When RbMg4Sb3 (P4/mmm) is calculated with PBE0, the volume is 31 Å³ per atom.
We ran r2SCAN on Co2Pt5Ir3Si5 (R3m) and found that its volume is 15 Å³ per atom.
When TiTcNiAl (F-43m) (on the lattice of TiTcPtAl) is calculated with PBEsol, the net moment is 0.0 μB per atom.
When Ba2In (P-62m) is calculated with r2SCAN+SOC, the theoretical band gap is 0.0 eV.
When SeTe (C2/m) (-1% equibiaxial strain in (001)) is calculated with rev-vdW-DF2, the density of states within about 0.2 eV of the Fermi level is 0.305 states/eV per atom, the mean Fermi velocity is 7.875 10⁵ m/s, the energy relative to the unstrained cell is 0.796 meV/atom and the mean in-plane stress, positive in tension is -0.502 GPa.
We ran HSE06 on BiInO3 (P2/m) and found that its theoretical smallest direct gap is 2.747 eV.
We ran evGW0@r2SCAN on La2ScGaO6 (C2/m) (on the lattice of La2ScAlO6) and found that its theoretical smallest direct gap is 6.157 eV.
We ran LDA on CO2 (P42/mnm) (at 2 GPa) (remark: doubtful) and found that its hole mass (harmonic mean over directions) is 2.204 m_e.
When C20H10F8O4 (P-1) is calculated with LDA, the volume is 10 Å³ per atom. Measurements on it find a volume of 11.25 Å³/atom (203 K, diffraction).
When h-boron nitride (P63/mmc) (-4.5% equibiaxial strain in (0001)) is calculated with rev-vdW-DF2, the volume is 8 Å³ per atom. When unstrained BN (P63/mmc) is measured, the volume is 9.04 Å³/atom (diffraction).
When Hf2PtNi (P21/m) is calculated with PET-OMat-S (machine-learned potential), the shear modulus (Hill average) is 48.00 GPa, the Young's modulus (Hill average) is 131.3 GPa, the Poisson's ratio (Hill average) is 0.367, the longitudinal speed of sound in a polycrystal is 3.992 km/s, the transverse speed of sound in a polycrystal is 1.827 km/s and the elastic Debye temperature is 235.5 K.
When ordered Li2Sn0.5Si0.5S3 (P1) is calculated with r2SCANh, the theoretical band gap is 3.6 eV.
We ran PBEsol on Sr2Ag2SeTeF2 (Cm) and found that its longitudinal speed of sound in a polycrystal is 3.741 km/s, its transverse speed of sound in a polycrystal is 1.971 km/s and its elastic Debye temperature is 239.1 K.
We ran PET-MAD-S 1.6 (machine-learned potential) on ordered InAs0.75Sb0.25 (R3m) and found that its energy of formation is -0.3 eV per atom.
We ran r2SCAN on B2 ErZn and found that its density of states within about 0.2 eV of the Fermi level is 1.471 states/eV per atom, its mean Fermi velocity is 2.092 10⁵ m/s, its spin polarisation near the Fermi level is -51.66 % and its largest spin moment on one atom is 2.776 μB.
When Cu3SbTe4 (C2/m) is calculated with PET-MAD-S 1.6 (machine-learned potential), the energy of formation is 0.0 eV per atom.